Simulation summary

DFT-LDA gives HfO6Pb2Ti (P4mm) a theoretical lowest direct bandgap of 2.786 eV. GLLB-SC predicts that O2Ti (P42/nmc) has a theoretical lowest direct bandgap of 4.638 eV. Experimentally, O2Ti (anatase, I41/amd) has a smallest direct gap of 3.5 eV. HSE06@PBE gives rhombohedral LaAlO3 (R-3c) (+2.4% uniaxial strain along [1-100], other dimensions held) a theoretical lowest direct bandgap of 5.610 eV. Experimentally, unstrained LaAlO3 (perovskite, R-3c) has a band gap of 5.6 eV. GW (G₀W₀@PBE) gives HfS3SeZr (P3m1) a theoretical lowest direct bandgap of 1.980 eV. GGA-PBE predicts that a 2D form of GeSb2SeTe3 has a theoretical lowest direct bandgap of 0.480 eV. HSE06@PBE predicts that MgO2Zn (R-3m) (uniaxial strain ε = -2.4% along [1-100]) has a theoretical lowest direct bandgap of 4.827 eV. Experimentally, MgO2Zn (alloy, P63mc) has a band gap of 4.5 eV (film). HSE06@PBE gives Ba3GeTe4 (Pm-3m) (remark: doubtful: the k-mesh, or the interpolation on it, may be too coarse) a theoretical lowest direct bandgap of 1.421 eV. HSE predicts that Pb4S5Sb2Te2 (R-3m) (uniaxial strain ε = -2.4% along [1-100]) has a theoretical lowest direct bandgap of 0.634 eV. GW (G₀W₀@PBEsol) predicts that AlAs2B (P3m1) has a theoretical lowest direct bandgap of 1.045 eV. HSE gives zincblende CSi ((111) in-plane biaxial strain of +1%) a theoretical lowest direct bandgap of 5.656 eV. When unstrained CSi (3C, F-43m) is measured, the smallest direct gap is 6.0 eV (298 K). HSE06@PBE predicts that GeHfO4 (Cmmm) (+1.5% strain along the [010] axis, no transverse cell relaxation) has a theoretical lowest direct bandgap of 3.203 eV. PBE+D3(BJ) gives cubic Na3SbSe4 (I-43m) ((001) in-plane biaxial strain of -1.2%) a theoretical lowest direct bandgap of 0.789 eV. HSE06@PBE predicts that AuCl (P42/ncm) has a theoretical lowest direct bandgap of 2.838 eV. GW (G₀W₀@PBE) gives MgF2 (Imma) (started as Imma) a theoretical lowest direct bandgap of 11.08 eV. Measurements on MgF2 (P42/mnm) find a band gap of 12.2 eV. PBE0 gives MgNa2Se2 (Ibam) a theoretical lowest direct bandgap of 3.796 eV. r²SCAN gives AlO6Pb2Ta (P4/mmm) ((001) in-plane biaxial strain of +1%) a theoretical lowest direct bandgap of 1.779 eV. GLLB-SC predicts that O5SbTa (Pm) (uniaxial strain ε = +3.6% along [010]) has a theoretical lowest direct bandgap of 2.795 eV. GW (G₀W₀@PBEsol) gives Al2CS (R3m) (uniaxial strain ε = +2% along [11-20]) a theoretical lowest direct bandgap of 2.562 eV. HSE06@PBE gives AgBr2K (P-3m1) ((0001) in-plane biaxial strain of -1.5%) a theoretical lowest direct bandgap of 3.694 eV. HSE06@PBE gives HfWO5 (C2) (+1.2% biaxial strain in the (100) plane) a theoretical lowest direct bandgap of 4.218 eV. SCAN predicts that BiLiO3 (R-3) (in the LiNbO3 lattice) has a theoretical lowest direct bandgap of 1.913 eV. In the lab, unstrained BiLiO3 (Pccn) shows an optical gap of 1.8 eV (diffuse reflectance). r²SCAN+rVV10 predicts that Ga3PSb2 (Imm2) (-3.6% biaxial (010) strain at constant perpendicular cell length) has a theoretical lowest direct bandgap of 0.730 eV. HSE06@PBE predicts that Zn2SSe (P3m1) (+1% uniaxial strain along [11-20]) has a theoretical lowest direct bandgap of 2.353 eV. MS2 predicts that CdHgS2 (P-4m2) has a theoretical lowest direct bandgap of 0.470 eV. GW (G₀W₀@PBE) gives wurtzite CdSe a theoretical lowest direct bandgap of 1.165 eV. In the lab, it shows a band gap of 1.74 eV (hexagonal). GGA-PBE gives SnGe2N4 (R3m) (+2.4% biaxial strain in the (0001) plane, other dimensions held) a theoretical lowest direct bandgap of 0.316 eV. DFT-LDA gives LuNaS2 (R-3m) (+3.6% [1-100]/[11-20] shear strain) a theoretical lowest direct bandgap of 2.774 eV. HSE06@PBE gives As3Ga4P (P3m1) (under 1.5 GPa pressure) a theoretical lowest direct bandgap of 1.334 eV. In the lab, As3Ga4P (alloy, F-43m) shows a band gap of 1.72 eV (film, photoluminescence). rev-vdW-DF2 gives ClLi (I4/mmm) a theoretical lowest direct bandgap of 5.667 eV. When ClLi (NaCl structure, Fm-3m) is measured, the band gap is 9.5 eV (approximate value). HSE06@PBE gives a 2D form of MoS2 (biaxial strain ε_∥ = -1.2%) a theoretical lowest direct bandgap of 2.347 eV. B3LYP gives Ca2N3V (C2/c) (under 6 GPa pressure) a theoretical lowest direct bandgap of 3.350 eV. PBE0 gives Cl4HfI4Zr (P2) a theoretical lowest direct bandgap of 3.564 eV.